C4H5LiO2 (C2/c): calculated and measured properties

Volume: experiment: 9.87 Å³/atom (294 K, diffraction) | calculated: r2SCAN+rVV10 9.1 Å³/atom